Simulation summary

[rev-vdW-DF2] cristobalite-type BPO4 (space group I-4): net moment = 0.0 μB per atom
[DFT-r2SCAN] pyrite-type CdS2 (space group Pa-3): lattice thermal conductivity along a at 300 K by the Boltzmann equation in r2SCAN = 2.84 W/(m K), lattice thermal conductivity along b at 300 K by the Boltzmann equation in r2SCAN = 2.84 W/(m K), lattice thermal conductivity along c at 300 K by the Boltzmann equation in r2SCAN = 2.84 W/(m K), free path beyond which half of the heat is carried at 300 K by the Boltzmann equation in r2SCAN = 43.0 nm, mean lattice thermal conductivity with one isotope of each element at 300 K by the Boltzmann equation in r2SCAN = 2.86 W/(m K), share of the heat-carrying phonons' scattering that is by four-phonon collisions at 300 K by the Boltzmann equation in r2SCAN = 9.8 %
[DFT-HSE06] Ca2SiO4 (space group Fd-3m, #227): lattice thermal conductivity in its best direction at 300 K by the Boltzmann equation in HSE06 = 8.06 W/(m K)
[a model fitted to full electron-phonon transport (PBEsol, on bands fitted to HSE06's, with spin-orbit coupling)] CoAsS (space group P213): best power factor with holes, as a mean over directions, by a model fitted to full matrix elements = 61 μW/(cm K²), best power factor with electrons, as a mean over directions, by a model fitted to full matrix elements = 27 μW/(cm K²)
[r2SCAN+rVV10] Sn2HgCaP4(213) slab (space group I-4, #82): surface energy = 0.6 J/m²
[DFT-r2SCAN] MgLi2GeS4 (space group I-4, #82): volume = 21 Å³ per atom
[DD-r2SCANH with spin-orbit coupling] Cu2SO4 (space group Fddd, #70): excess of the least direct gap over the band gap by DD-r2SCANH = 0.05 eV
[DFT-r2SCAN] Rb4Hf5O12 (space group P-3m1): net moment = 0.0 μB per atom
[r2SCAN with independent particles and HSE06's gap] chalcopyrite CuBSe2 (space group I-42d): spread of the onset of absorption between polarisations = 0.02 eV, electronic permittivity by independent particles = 7.99
[DFT-PBEsol] Ag2BaAs2 (space group I4/mmm, #139): net moment = 0.0 μB per atom
[DFT-r2SCAN] InPd2 (space group Pnma, #62): width of the hyperbolic range of photon energy = 0.00 eV, chroma C* = 7.2, lightness L* = 81, redness a* = 2, yellowness b* = 7, least plasma energy over polarisations = 3.72 eV
[DFT-r2SCAN] BiYCaSrO6(100) slab (space group P21, #4): surface energy = 1.1 J/m²
[DFT-HSE06] Pb8U3Te5O32 (space group P-1): density = 8.26 g/cm³, energy above competing phases = 11 meV/atom
[phonons alone in r2SCAN, at 300 K] Ni3RhSi4 (space group Pm): mean free path of electrons at 300 K in r2SCAN = 5.7 nm
[PBE0] VTiO4 (space group C2221, #20): largest atomic moment = 0.75 μB, magnetisation = 0.17 T, lead of parallel spins over the best other order = 7 meV per magnetic atom
[DFT-r2SCAN] SnAlV6 (space group Pm-3, #200): density = 6.22 g/cm³, energy above competing phases = 59 meV/atom, cohesive energy = 4.51 eV/atom, states at Fermi level = 0.81 per eV per atom
[PBEsol, with the gap widened to HSE06's] Be2Si2As3P (space group C2): electronic permittivity with the gap widened to HSE06's = 9.2, static permittivity with the gap widened to HSE06's = 10.3
[DFT-r2SCAN] orthorhombic SnSrO3 (space group Pnma, #62): electrons' distance to the next band at their edge = 3.16 eV, holes' least distance to the next band, among the states near their edge = 0.00 eV, hole mass in the lightest direction = 1.93 mₑ, hole mass in the heaviest direction = 2.35 mₑ, distance from the holes' edge to the other spin's = 0.00 eV, holes' distance to the next band at their edge = 0.00 eV
[r2SCAN+rVV10] LiCsF2 (space group C2/c, #15): volume = 17 Å³ per atom [measured: volume 17.88 Å³/atom (diffraction)]
[DFT-r2SCAN] Mn4MgDy3Si4 (space group P4mm, #99) (remark: 4f moments left out): net moment = 0.0 μB per atom
[r2SCAN+rVV10] Be4CdTe5 (space group I-4, #82), temperature: 300: lattice thermal conductivity along c at 300 K by the Boltzmann equation in r2SCAN = 11.46 W/(m K)
[DFT-r2SCAN] Ca3SbBO3 (space group P63/mmc, #194): energy of formation = -2.6 eV per atom
[Boltzmann equation in r2SCAN] ZnGeAsP (space group I212121, #24): share of the lattice thermal conductivity that is tunnelling between modes at 300 K by the Boltzmann equation in r2SCAN = 0.00 %, ratio of the best direction's lattice thermal conductivity to the worst's at 300 K by the Boltzmann equation in r2SCAN = 1.05, lattice thermal conductivity in its worst direction at 300 K by the Boltzmann equation in r2SCAN = 22.04 W/(m K), mean width of the phonons, as a share of their frequency, at 300 K by the Boltzmann equation in r2SCAN = 0.70 %, mean lattice thermal conductivity in r2SCAN at 300 K = 22.5 W/(m K)
[Boltzmann equation in r2SCAN] Ga2GeS (space group I-42d, #122): share of the lattice thermal conductivity that is tunnelling between modes at 300 K by the Boltzmann equation in r2SCAN = 2.29 %, ratio of the best direction's lattice thermal conductivity to the worst's at 300 K by the Boltzmann equation in r2SCAN = 1.01, lattice thermal conductivity in its worst direction at 300 K by the Boltzmann equation in r2SCAN = 9.29 W/(m K), mean width of the phonons, as a share of their frequency, at 300 K by the Boltzmann equation in r2SCAN = 1.60 %, mean lattice thermal conductivity in r2SCAN at 300 K = 9.3 W/(m K)
[DFT-HSE06] SrCaLaBiO6 (space group Pc): energy of formation = -2.4 eV per atom
[DFT-r2SCAN] Al2Ru3Si (space group Immm, #71): density = 8.30 g/cm³, energy above competing phases = -2 meV/atom, cohesive energy = 5.88 eV/atom, states at Fermi level = 0.56 per eV per atom
[DFT-r2SCAN] Bi5Th4Ca (space group Immm, #71): shear modulus = 31 GPa, Young's modulus = 81 GPa
[r2SCAN+U] spinel CoCr2O4 (space group Fd-3m): free path beyond which half of the heat is carried at 300 K by the Boltzmann equation in r2SCAN+U = 200.6 nm, share of the heat-carrying phonons' scattering that is by four-phonon collisions at 300 K by the Boltzmann equation in r2SCAN+U = 3.3 %
[Boltzmann equation in the hybrid HSE06] BaMg2Sb2 (space group P-3m1): share of the lattice thermal conductivity that is tunnelling between modes at 300 K by the Boltzmann equation in HSE06 = 0.79 %, ratio of the best direction's lattice thermal conductivity to the worst's at 300 K by the Boltzmann equation in HSE06 = 1.10, lattice thermal conductivity in its worst direction at 300 K by the Boltzmann equation in HSE06 = 5.70 W/(m K), mean width of the phonons, as a share of their frequency, at 300 K by the Boltzmann equation in HSE06 = 0.91 %, mean lattice thermal conductivity in HSE06 at 300 K = 6.08 W/(m K)
[Boltzmann equation in the hybrid HSE06, with Mg's mass set to 112] Ga2Mg2Te5 (space group C2, #5), temperature: 300, grain: 50, mass of: Mg, mass: 112.0: share of the lattice thermal conductivity that is tunnelling between modes at 300 K by the Boltzmann equation in HSE06, with one element's mass changed = 1.83 %, share of the heat-carrying phonons' scattering that is by four-phonon collisions at 300 K by the Boltzmann equation in HSE06, with one element's mass changed = 9.9 %, free path beyond which half of the heat is carried at 300 K by the Boltzmann equation in HSE06, with one element's mass changed = 94.6 nm, lattice thermal conductivity along a at 300 K by the Boltzmann equation in HSE06, with one element's mass changed = 3.60 W/(m K), lattice thermal conductivity along b at 300 K by the Boltzmann equation in HSE06, with one element's mass changed = 2.77 W/(m K), lattice thermal conductivity along c at 300 K by the Boltzmann equation in HSE06, with one element's mass changed = 2.66 W/(m K)
[r2SCAN+rVV10] Cu2Al2Se3S (space group C2), (110) surface: surface energy = 0.6 J/m²
[Boltzmann equation in r2SCAN] Sr3As4 (space group Fdd2, #43): share of the lattice thermal conductivity that is tunnelling between modes at 300 K by the Boltzmann equation in r2SCAN = 9.11 %, ratio of the best direction's lattice thermal conductivity to the worst's at 300 K by the Boltzmann equation in r2SCAN = 1.11, lattice thermal conductivity in its worst direction at 300 K by the Boltzmann equation in r2SCAN = 1.56 W/(m K), mean width of the phonons, as a share of their frequency, at 300 K by the Boltzmann equation in r2SCAN = 1.78 %, mean lattice thermal conductivity in r2SCAN at 300 K = 1.63 W/(m K)